First-principles data

Within DFT (LDA), the Sr6Pt2Pd (11-20) surface (P-31m) (11.0 Å thin film) is found to have a work function of 1.67 eV. A neutral vacancy on the F sublattice (VF) in YRhF6 (R-3) (32-site supercell) was studied in vdW-DF, where its computed widest gap near the Fermi level equals 0.944 eV and its computed gap between filled and empty levels equals 0.944 eV. VRh (P4/mmm) was studied in DFT-r2SCAN, where its lattice constant a equals 2.714 Å, its lattice constant c equals 3.638 Å, its density equals 9.535 g/cm³, its mean distance to the nearest neighbour equals 2.644 Å and its shortest distance between two atoms equals 2.644 Å. Measurements on it find a = 2.749, c = 3.595 Å (diffraction). Sb substituting for Se (3-fold site) in rhombohedral Bi2Se3 (R-3m) (1 in 21) was studied in SevenNet-0 (machine-learned potential) (remark: doubtful: it includes the strain energy of another functional's geometry), where its substitution energy equals 1.04 eV. Within r²SCAN+rVV10, the ordered Mg0.5Zn0.5SiO3 (110) surface (C2/c) (12.9 Å thin film) is found to have an ionization potential of 7.31 eV. A neutral Au-on-La antisite defect (AuLa) (14-fold site) in La5Pd2Au (I4/mcm) (32-atom simulation cell, with respect to the elemental phases) was studied in vdW-DF-cx (remark: doubtful: it includes the strain energy of another functional's geometry), where its formation energy equals -0.64 eV. Within DFT (LDA), Cs3TaS2Se2 (Fmm2) is found to have a hole mass (harmonic mean over directions) of 1.742 m_e. Within HISS, the Tl5BiTe4 (110) surface (C2/m) (8.8 Å thin film) is found to have an electron affinity of 3.38 eV.